## Zn5S2Se3 (Imm2, orthorhombic)
HSE06 hybrid DFT results
theoretical smallest direct gap: 2.685 eV
experimental value: ZnS0.4Se0.6 (alloy, F-43m): band gap 2.83 eV (film, optical transmittance)

## V4SiGe3 (R3, rhombohedral)
DFT (PBEsol) results
volume: 14 Å³ per atom

## Si5C (P3m1, trigonal), at the lattice parameters of Ge5C
MS-PBEl results
density of states within about 0.2 eV of the Fermi level: 0.037 states/eV per atom

## ZnGa2GeO6 (P-3m1, trigonal)
r²SCAN+D3(BJ) results
lattice constant a: 3.012 Å
lattice constant c: 13.95 Å
density: 5.657 g/cm³
mean distance to the nearest neighbour: 1.878 Å

## Sc2SbS (C2/m, monoclinic)
r2SCAN meta-GGA results
lattice constant a: 6.721 Å
lattice constant b: 3.881 Å
lattice constant c: 6.902 Å
density: 4.754 g/cm³
mean distance to the nearest neighbour: 2.718 Å
mean distance from Sb to its 6 nearest neighbours: 2.892 Å

## chalcopyrite BeGeN2
DFT (PBEsol) results
elastic Debye temperature: 851.7 K

## MgOCl (C2/m)
rVV10 results
lowest optical phonon at the zone centre (negative if imaginary): -209.9 cm⁻¹

## RbGaGeBr2Cl4 (C2, monoclinic)
DFT (PBEsol) results
mean electronic relative permittivity: 3.398
long-wavelength refractive index (mean over directions): 1.843

## ZrWCoSi2 (I-4m2)
HSE06 hybrid DFT results
density of states within about 0.2 eV of the Fermi level: 0.329 states/eV per atom
spin polarisation near the Fermi level: 2.67 %
largest spin moment on one atom: 2.034 μB

## D0a NbNi3, uniaxial [010] strain of -2%
r2SCAN meta-GGA results
lowest optical phonon at the zone centre (negative if imaginary): 139.4 cm⁻¹

## AlGa2NO7 (Cm, monoclinic)
SevenNet-0 (machine-learned potential) results
volume: 11 Å³ per atom

## TiTa2Ru3 intermetallic (P4/mmm, tetragonal)
RPA@r²SCAN results
formation energy: -0.5 eV per atom